First-principles data

crystal  symmetry  lab value  functional  remark  V/N [Å³ per atom]
SnTiHf2O8  P2  -  PBE  -  13.7
Al2In3P5  Imm2  -  PBE  -  24.0
tungsten mononitride  P6_3mc  WN (P-6m2): volume = 10.23 Å³/atom (diffraction)  PET-MAD-S 1.6 (machine-learned potential)  -  11.8
AlGaSe3  R3c  -  PET-OMAD-S (machine-learned potential)  -  20.8
Ge2HfSi3N8  Pm  -  PBEsol  -  12.1
BiAsF10  P4/m  -  PBE+D3(BJ)  -  15.0
dicopper tin trisulfide  Cc  volume = 20.06 Å³/atom (293 K, diffraction)  PBE  -  20.6
L10 CuNi  -  -  BLYP  -  11.8
ReO3-type molybdenum(VI) oxide  Pm-3m  MoO3 (Pnma): volume = 12.68 Å³/atom (diffraction)  PBEsol  -  13.6
TaCuS3  Pnma  volume = 19.80 Å³/atom (diffraction)  SevenNet-0 (machine-learned potential)  -  20.2
MnVB2  Amm2  -  PBEsol  -  8.4
HfTeF2  P4/mmm  -  PBEsol  -  23.0
PbSiS3  R3c  -  PET-OMAD-S (machine-learned potential)  -  26.7
NiCoFe  P3m1  -  PBEsol  -  10.7
CaFCl  P63/mmc  CaFCl (P4/nmm): volume = 17.23 Å³/atom (diffraction)  PBE  -  18.7
AlGa2P3  I-4m2  -  SevenNet-l3i5 (machine-learned potential)  -  20.8
WC-type TaC  P-6m2  TaC (Fm-3m): volume = 11.04 Å³/atom (diffraction)  r2SCAN  -  11.5
gallium(II) telluride  I4/mcm  GaTe (C2/m): volume = 29.94 Å³/atom (diffraction)  PBEsol  -  26.3
AlSnAu3La  P2/m  -  PBE  -  22.0
Y4AsPSe3  P-6m2  -  PET-MAD-S 1.6 (machine-learned potential)  -  27.7
SnSi5  Imm2  -  r2SCAN  -  22.2
rock-salt PbS  Fm-3m  volume = 25.86 Å³/atom (120 K, diffraction)  PET-MAD-S 1.6 (machine-learned potential)  -  26.8
CdZnS2  P3m1  -  Stillinger-Weber (force field)  -  22.2
hcp cobalt  -  volume = 11.08 Å³/atom (diffraction)  PBE  -  10.9
VTaO5  P2/m  VTaO5 (Pnma): volume = 16.19 Å³/atom (diffraction)  r2SCAN+D3(BJ)  doubtful: it relaxed to a cell whose proportions differ from the given one's by over 8%  14.6
Sn6VNb5Y  Cmm2  -  PBE  -  21.1
SnInAg6  P4/mmm  -  PBEsol  -  17.7
LiCuZr4Sb6  I-42m  -  LDA  -  21.5
GaAl4As5  Cm  -  PET-OMAD-S+D3(BJ) (machine-learned potential)  -  22.2
AlScGa4In2O12  P1  -  MACE-MPA-0 (machine-learned potential)  doubtful: it relaxed to a cell whose proportions differ from the given one's by over 8%  11.9
Na8MgIn3Pb4  P-6m2  -  PBE  -  30.3
K4Se5S  Cm  -  PET-MAD-S 1.6 (machine-learned potential)  -  30.8